First-principles data

- HfTiNbAu [P4mm]: r²SCAN phonon-limited resistivity at 300 K 29 μΩ cm
- cadmium iridium germanide CdIr2Ge2 [I4/mmm]: r²SCAN formation energy -0.1 eV per atom
- MgZrIrIn [F-43m]: PET-OMat-S (machine-learned potential) bulk modulus 129 GPa
- V2MoS5Te [P3m1]: N12 (remark: doubtful: it includes the strain energy of another functional's geometry) formation energy -0.7 eV per atom
- Sr3Ga2SnGe [Imm2]: r²SCAN density 4.819 g/cm³, mean distance to the nearest neighbour 2.892 Å, lattice constant a 4.342 Å, lattice constant b 4.867 Å, lattice constant c 19.36 Å, mean distance from the Ga site to its 3 nearest neighbours 2.564 Å
- Ni4AuSn3 intermetallic [P4/mmm]: GGA-PBEsol bulk modulus 146 GPa
- scandium cadmium oxide Sc2CdO4 [R3m], on the lattice of Sc2ZnO4: r²SCAN lowest optical phonon at the zone centre (negative if imaginary) 35.86 cm⁻¹, mean electronic relative permittivity 4.317, long-wavelength refractive index (mean over directions) 2.078, birefringence (extraordinary less ordinary index) 0.005
- Y3Ru2Au intermetallic [P4/mmm], +3% uniaxial strain along [100]: PET-OMAD-S (machine-learned potential) energy relative to the unstrained cell 6.642 meV/atom, uniaxial stress, positive in tension 3.507 GPa
- SnPtS2Se2 [P-3m1], -2% biaxial strain in the (0001) plane: r2SCAN+D3(BJ) energy relative to the unstrained cell 9.455 meV/atom, mean in-plane stress, positive in tension -3.421 GPa
- Cu3AuAg8 intermetallic [C2/m]: MACE-MPA-0 (machine-learned potential) formation energy 0.1 eV per atom
- SrPbAlTaO6 [F-43m]: G0W0+BSE binding energy of the lowest direct exciton 0.612 eV, refractive index at 589 nm with excitons 2.425
- Bi2S2Se [R-3m]: rVV10 lowest optical phonon at the zone centre (negative if imaginary) 41.48 cm⁻¹, mean lattice thermal conductivity at 300 K 2.210 W/(m K), lattice thermal conductivity across the c axis at 300 K 2.849 W/(m K), lattice thermal conductivity along the c axis at 300 K 0.933 W/(m K), mean lattice thermal conductivity at 300 K with a single isotope of each element 2.217 W/(m K); vs experiment: Bi2S2Se (Pnma): thermal conductivity 0.87 W/(m K) (polycrystal, 99% dense, 295 K, less the electrons' part, laser flash), thermal conductivity 0.72 W/(m K) (polycrystal, 98% dense, 295 K, less the electrons' part, laser flash)
- Sn3PtS4Se4 [P3m1]: rVV10 volume 24 Å³ per atom
- ScZrV2Bi2 intermetallic [I4mm]: rev-vdW-DF2 volume 21 Å³ per atom
- BaMgAu intermetallic [P-6m2]: PET-OMAD-S (machine-learned potential) lowest optical phonon at the zone centre (negative if imaginary) 51.06 cm⁻¹
- GaAl3P2As2 [Pmm2], at 3 GPa: GGA-PBEsol lowest optical phonon at the zone centre (negative if imaginary) 72.48 cm⁻¹, mean lattice thermal conductivity at 300 K 31.18 W/(m K), mean lattice thermal conductivity at 300 K with a single isotope of each element 31.46 W/(m K)